Computed values

Task: estimate the PBE result for a sheet of VWS2Se2 (+4% uniaxial strain in its plane, at right angles to a shortest lattice vector, other dimensions held).
Answer: density of states within about 0.2 eV of the Fermi energy 0.529 states/eV per atom

Task: estimate the PET-OMat-S (machine-learned potential) result for a two-dimensional (2D) nanosheet of CdBrI (both in-plane lattice constants changed by -0.8%).
Answer: softest optical mode frequency at q = 0 (negative if unstable) 55.90 cm-1

Task: estimate the PBEsol result for MgV2O6 [C2/m].
Answer: volume per atom 13.2 Å³ per atom
As measured, it has a volume of 11.28 Å³/atom (diffraction).

Task: estimate the PBE result for FeSi-type OsSi (+1% biaxial strain parallel to (111)).
Answer: theoretical band gap E_g 0.49 eV
Measurements on unstrained OsSi (P213) find a band gap of 0.34 eV (direct).

Task: estimate the LDA result for Ti2NbN3 [C2/m] (ordering with C2/m symmetry, 50% of pairs unlike).
Answer: heat of formation -1.94 eV/atom

Q: What does WC give for CoFe3 [P4/mmm]?
A: The magnetic moment is 2.24 μB per atom.
Measurements on Fe0.75Co0.25 (alloy, Im-3m) find a saturation moment per atom of 2.45 μB (magnetization).

Task: estimate the GFN1-xTB (tight binding) result for Ge2Si3 [C2/m].
Answer: volume per atom 22.9 Å³ per atom

Task: estimate the PBE result for Zr2GeSiO8 [R3m].
Answer: volume per atom 24.9 Å³ per atom

Q: What does PBE give for AgFeC2O6 [R-3] (-2% uniaxial deformation along [0001]) (remark: not the ground state)?
A: The magnetic moment is 0.50 μB per atom.

Q: What does PBE give for CoAl2 [Cmmm] (lattice parameters set to TiAl2 values)?
A: The density of states within about 0.2 eV of the Fermi energy is 0.717 states/eV per atom.

Q: What does SevenNet-0 (machine-learned potential) give for Pd2GeSi [Pmn21] (-0.75% uniaxial strain along [001])?
A: The strain energy is 0.168 meV atom⁻¹ and the σ (uniaxial, tension positive) is -0.470 GPa.

Q: What does PBEsol give for Ti8Si5Ge3 [P2/m] (+4.5% biaxial strain in the (001) plane)?
A: The strain component in the direction normal to (001) is -4.798 %.